First-principles data

compound & symmetry & system & functional & remark & result & measured \\
\hline
orthorhombic LuB$_{2}$C & Pbam & - & r2SCAN+rVV10 & - & spin polarisation of the current, negative for the minority spin 0.0 %; root-mean-square Fermi velocity 6.00 10⁵ m/s; lowest plasma frequency of any direction 3.51 eV; resistivity times mean free path 18.3 10⁻¹⁶ Ω m²; resistivity times mean free path, along the best axis 13.0 10⁻¹⁶ Ω m²; resistivity times mean free path, along the worst axis 27.6 10⁻¹⁶ Ω m² & - \\
LiICl4 & P-1 & - & r2SCAN & - & electronic permittivity 4.14 & - \\
cinnabar-type mercury selenide & - & - & r2SCAN+rVV10 & - & mean mass of the heavier carrier 1.47 mₑ & - \\
orthorhombic CaY$_{2}$Te$_{3}$ & Immm & wavelength: 633, thickness: 200 & PBEsol & - & contrast of the reflectance between polarisations at 633 nm 2 points & - \\
PbI2 & P-3m1 & - & LDA & without LO-TO splitting & highest zone-center phonon 116 cm⁻¹ & PbI2 (P-3m1): highest zone-centre phonon 93.97 cm⁻¹ (film, Raman spectroscopy) \\
cubic LuRu$_{2}$In & Fm$\bar{3}$m & - & r2SCAN & - & volume 17.3 Å³ per atom & - \\
tetragonal Na$_{4}$PdF$_{2}$ & I4/mmm & - & r2SCAN & - & magnetic moment 0.00 μB per atom & - \\
trigonal Tl$_{2}$TiF$_{6}$ & P$\bar{3}$m1 & - & r2SCAN & without LO-TO splitting & highest zone-center phonon 590 cm⁻¹ & - \\
tetragonal YZrSb & I4/mmm & - & PBEsol & - & magnetic moment 0.00 μB per atom & - \\
orthorhombic rhodium ditelluride & Pnnm & - & isotropic Eliashberg theory in PBEsol & - & superconducting temperature by isotropic Eliashberg theory 3.1 K & RhTe2 (phase not stated): superconducting temperature 1.51 K \\
SrCd2As2 & P-3m1 & - & r2SCAN & - & electronic permittivity by r2SCAN 11.24 & - \\
orthorhombic ScAlSi & Cmcm & - & r2SCAN & - & mean absorption of a small sphere in water from 700 to 1350 nm 4.2 μm² per μm³; mean absorption of a small sphere in water from 400 to 700 nm 11.8 μm² per μm³ & - \\
rhombohedral CaTaN$_{2}$ & R$\bar{3}$m & - & r2SCAN+rVV10, for the best-conducting or the mean polarisation & - & photon energy at which transitions between bands give an ε2 of 1 for the best-conducting or the mean polarisation 0.61 eV; energy of the lowest plasmon for the best-conducting or the mean polarisation 1.96 eV & - \\
(NO2)BrF6 & C2/m & - & r2SCAN+D4 & - & density 3.00 g/cm³; energy above competing phases 1 meV/atom & - \\
rhombohedral ordered ZrBr$_{0.5}$Cl$_{0.5}$ & R3m & temperature: 900, doping: 20 & a relaxation time of 10 fs in r2SCAN with spin-orbit coupling & - & peak power factor with electrons at 900 K for 10 fs 33.2 μW/(cm K²) & - \\
theta-CuAl2 & I4/mcm & - & r2SCAN, from the optical spectrum & - & plasma energy of the free electrons 8.73 eV & - \\